First-principles data

We ran rev-vdW-DF2 on InAs and found that its calculated band gap E_g is 0.00 eV. Experiment gives it a band gap of 0.42 eV (zinc blende). When AlB2-type ZrB2 is calculated with revPBE+D3, the K_0 is 255 GPa. In experiments on it, the bulk modulus is 218 GPa. When monoclinic ZrO2 in P21/c is calculated with PBEsol, the C33 is 246 GPa, the C44 is 85.8 GPa and the C66 is 130 GPa. We ran PBE+D3 on geikielite (MgTiO3) in R-3 and found that its heat of formation is -3.02 eV/atom. Experimentally, it has a formation enthalpy of -1570 kJ/mol, or -3.26 eV/atom (298 K, Kubaschewski's thermochemical tables). When tetragonal TlInSe2 in I4/mcm is calculated with SCAN, the C33 is 80.2 GPa, the C44 is 11.6 GPa and the C66 is 11.1 GPa. In the lab, it shows a C33 of 83.54 GPa (single crystal, ultrasonic pulse-echo overlap), a C44 of 11.88 GPa (single crystal, ultrasonic pulse-echo overlap) and a C66 of 11.24 GPa (single crystal, ultrasonic pulse-echo overlap). We ran r2SCAN+rVV10 on TiMn2 in P63/mmc and found that its spin moment of titanium is 0.46 μB and its spin moment of manganese is 2.76 μB. We ran B3LYP on orthorhombic YTe3 in Cmcm (remark: it relaxed far from the starting structure) and found that its mean atomic volume is 40.9 A^3/atom. When monoclinic Li2In2SiSe6 in Cc is calculated with optB86b-vdW, the lattice constant a is 12.707 Å, the b lattice parameter is 7.362 Å, the cell length c is 12.662 Å and the lattice angle β is 110.07 °. In experiments on Li2In2SiSe6 (Cc), a = 12.621, b = 7.379, c = 12.58 Å (single crystal, 296 K, single-crystal diffraction, on the paper's own axes). We ran PBE0 on A15 Zr3Au and found that its lattice constant a is 5.503 Å. When it is measured, a = 5.482 Å (A15). We ran HSE06+D3 on tetragonal TlSe in I4/mcm and found that its heat of formation is -0.34 eV/atom. In experiments on it, the formation enthalpy is -14.57 kcal/mol (298 K). When trigonal FeBr2 in P-3m1 is calculated with HSE06 (remark: in its own antiferromagnetic order), the net spin moment is 0.00 μ_B/atom. Measurements on it find a saturation moment per atom of 1.416 μB (in a saturating field, 4.2 K, magnetization above the metamagnetic transition at 3.15 T). We ran HSEsol on trigonal SrBi2O6 in P-31m and found that its calculated direct band gap is 3.14 eV. When Heusler Ru2TiSn in Fm-3m is calculated with PET-OMATPES (a learned potential that was trained on r2SCAN), at its own relaxed structure and not DFT's, the mean atomic volume is 15.3 A^3/atom. When alpha-Li2O is calculated with SCAN, the mean atomic volume is 7.9 A^3/atom. In experiments on it, the volume is 8.23 Å³/atom (diffraction). We ran vdW-DF2 on tetragonal SrCu2O2 in I41/amd and found that its heat of formation is -1.70 eV/atom. We ran r2SCAN+rVV10 on orthorhombic Ca10Ge16B6O51 in Pba2 and found that its calculated band gap E_g is 3.81 eV.